First-principles data

1. BaCaLi2P2 in P-3m1: DFT (PBEsol) reciprocal of the direction-averaged inverse hole effective mass 0.221 m₀, modulus of rigidity (Hill average) 35.20 GPa, VRH Young's modulus 84.86 GPa, elastic stiffness coefficient c11 102.5 GPa, elastic stiffness coefficient c12 20.83 GPa
2. MoPt2Au2 in P-3m1, -1% uniaxial strain along [1-100]: r2SCAN meta-GGA cell length a 2.795 Å, lattice constant c 11.89 Å, theoretical density 18.02 g/cc, average nearest-neighbour interatomic distance 2.752 Å, d_min(Au–first shell) 2.795 Å, d_max from Au to its first coordination shell 3.043 Å
3. Al5N2As3 in Cm: r2SCAN meta-GGA theoretical energy gap 0.00 eV
4. CsRbGeCl4 in I4mm, -1% uniaxial strain along [110]: PET-MAD-S 1.6 (machine-learned potential) energy relative to the unstrained structure 0.243 meV atom⁻¹, longitudinal stress in uniaxial tension (+) or compression (−) -0.236 GPa
5. Zn4SnGeO8 in C2/m: N12 excess enthalpy over a mechanical mixture of Imma Zn2GeO4 and Imma Zn2SnO4 -1.612 meV atom⁻¹
6. Ag3Cu in I4/mmm: HSE06 hybrid DFT (remark: without LO-TO splitting) top zone-centre optical mode 170 cm⁻¹
7. LuZrPSe in R3m, on the lattice of ScZrPSe: DFT (PBEsol) electron-phonon resistivity at 300 K 38.4 uOhm cm
8. Ba3Ti2S7 in I4/mmm, at 1 GPa: optPBE-vdW V/N 24.2 Å³ per atom
9. In3Ga3AlSb7 in R3m: SevenNet-l3i5 (machine-learned potential) lowest optical phonon frequency at Γ (imaginary shown as negative) 18.39 cm⁻¹
10. ordered Mg0.5Zn0.5O in R3m: HSE06 hybrid DFT theoretical lowest direct band-gap energy E_dir 3.182 eV [observed: Mg0.5Zn0.5O (alloy, P63mc): band gap = 4.5 eV (film)]
11. BaSrTe2 in R-3m: RS-DDH theoretical lowest direct band-gap energy E_dir 3.282 eV
12. IrAl7 in Cmmm: r2SCAN meta-GGA (remark: without LO-TO splitting) top zone-centre optical mode 385 cm⁻¹
13. TaNbCSe2 in C2/m: rVV10 (remark: without LO-TO splitting) top zone-centre optical mode 582 cm⁻¹
14. FePtF6 in R-3, on the lattice of CuPtF6: PET-OMat-S (machine-learned potential) lowest optical phonon frequency at Γ (imaginary shown as negative) 132.3 cm⁻¹
15. Sr2Mg4Pt2SnPb in Amm2: PET-MAD-S 1.6 (machine-learned potential) polycrystalline shear wave velocity 1.764 km/s, Debye temperature from elastic constants 201.5 K
16. LaAuZn3 in I4mm: DFT (PBEsol) bulk modulus B 86 GPa
17. In3GaP2Sb2 in C2, +2% biaxial strain in the (100) plane: DFT (PBEsol) V/N 28.6 Å³ per atom
18. Pt2AgGa2 in P-3m1: SCAN mean density of states in a window of roughly ±0.2 eV centred on E_F 0.329 states/eV per atom
19. NiCoGa2 in P4/mmm: HISS V/N 11.5 Å³ per atom
20. Mg2Hg3S5 in R-3m: PET-OMat-S (machine-learned potential) lowest optical phonon frequency at Γ (imaginary shown as negative) -118.1 cm⁻¹
21. In4Sn in C2/m, -1.5% biaxial strain in the (001) plane: HSE06 hybrid DFT (remark: doubtful) energy relative to the unstrained structure 4.168 meV atom⁻¹
22. Al2O3 in R3m, +1.2% biaxial strain in the (10-10) plane: PET-MAD-S 1.6+D3(BJ) (machine-learned potential) V/N 9.1 Å³ per atom [observed: unstrained Al2O3 (R-3c): volume = 8.47 Å³/atom (diffraction)]
23. LaRh2B2O in I4/mmm, +4.5% shear strain between [110] and [001]: r2SCAN meta-GGA mean density of states in a window of roughly ±0.2 eV centred on E_F 0.334 states/eV per atom, energy relative to the unstrained structure 7.393 meV atom⁻¹, tangential stress 4.137 GPa
24. Mg4GaSn in P4/mmm: PET-MAD-S 1.6 (machine-learned potential) modulus of rigidity (Hill average) 30.40 GPa, VRH Young's modulus 74.08 GPa, elastic stiffness coefficient c11 84.65 GPa, elastic stiffness coefficient c12 19.85 GPa, elastic stiffness coefficient c13 26.07 GPa, elastic stiffness coefficient c33 81.34 GPa